Crystal; Space group; System; Method; Result; experiment
tetragonal AlTi4Ge7; I-4m2; -; r2SCAN meta-GGA; net magnetic moment μ 0.00 μB/atom; -
WS5; Cmcm; -; rev-vdW-DF2; formation enthalpy -0.16 eV/atom; -
fergusonite yttrium orthoniobate; -; -; r2SCAN meta-GGA; formation enthalpy -3.46 eV/atom; -
L12 AgAu3; Pm-3m; (221) surface; r2SCAN meta-GGA; work function 4.83 eV; -
Sr2CuO3; Immm; -; r2SCAN meta-GGA; "density ρ 5.48 g/cm³; energy relative to competing phases -32 meV per atom; E_coh per atom 4.99 eV/atom"; -
(001) monoclinic Bi2AsS2 surface; C2/m; -; r2SCAN+rVV10; "semilocal ionization energy 5.09 eV; electron affinity χ from a semilocal functional 4.64 eV"; -
monoclinic Cd2BiSbO6; P21; -; r2SCAN meta-GGA; compression modulus 117 GPa; -
orthorhombic Bi3Sc4Te; Cmmm; -; r2SCAN+rVV10; "surface energy γ of the lowest-energy face in its most stable termination 0.61 J/m²; work function of the most stable termination of the lowest-energy surface 3.81 eV"; -
cubic Na3SbTe3; P213; -; r2SCANh; calculated E_g 2.28 eV; -
Sb8Se9S3; P-1; -; HSE06 hybrid DFT; "calculated min. direct gap 1.57 eV; bandgap calculated with spin–orbit coupling (SOC) 1.42 eV"; -
tetragonal GaZn2PN4; I-4; -; HSE06 with spin-orbit coupling where it matters, at 300 K; n-type DOS effective mass m_d* at the HSE06 level 0.32 m_e; -
chalcopyrite copper aluminum selenide; -; -; r2SCAN+rVV10; compression modulus 75 GPa; bulk modulus = 84 GPa (chalcopyrite)
cubic SnPdZr; F-43m; -; HSE06 hybrid DFT; "calculated min. direct gap 1.46 eV; bandgap calculated with spin–orbit coupling (SOC) 0.64 eV"; -
rhombohedral Al2Zn3Se6; R3; -; r2SCAN+rVV10; formation enthalpy -0.90 eV/atom; -
cotunnite HfO2; Pnma; (102) surface; r2SCAN meta-GGA; E_surf 1.49 J/m²; -
NiTi4S8; C2/m; -; r2SCAN meta-GGA; net magnetic moment μ 0.00 μB/atom; -
orthorhombic Ta2ZrC; Cmmm; nitrogen in an interstitial position; r2SCAN meta-GGA; "N–host binding energy for a single guest atom 2.86 eV; change in cell volume induced by one extra nitrogen atom 4.7 Å³; change in total magnetization of the cell upon insertion of one N atom 0.00 μ_B"; -
tetragonal Sr2GaTaO6 (strontium gallium tantalate); I4/m; (001) face; r2SCAN meta-GGA; E_surf 1.33 J/m²; -
monoclinic Ba2O2F2; C2/m; -; r2SCAN meta-GGA; formation enthalpy -3.12 eV/atom; -
Ra3Ti2O7; Fmm2; -; the study of doping limits (r2SCAN, against HSE06's band edges); "n-type pinning energy below the CBM -0.19 eV; lowest Fermi level attainable by p-type doping, referenced to the VBM 1.22 eV"; -
monoclinic Hf3Ca2O8; C2/m; neutral missing oxygen atom; r2SCAN meta-GGA; total magnetic moment change ΔM upon vacancy formation 0.00 μ_B; -
Sr2SmBiO6; P21/c; -; HSE06 hybrid DFT; volume per atom 15.2 A^3/atom; -
B1 zinc monoselenide; -; -; r2SCAN meta-GGA; volume per atom 18.8 A^3/atom; ZnSe (F-43m): volume = 22.76 Å³/atom (diffraction)
hexagonal Mn2Ta; P63/mmc; -; r2SCAN meta-GGA; formation enthalpy -0.10 eV/atom; formation enthalpy = -43.51 kJ/mol (C14 Laves, MgZn2-type, high-temperature direct synthesis calorimetry)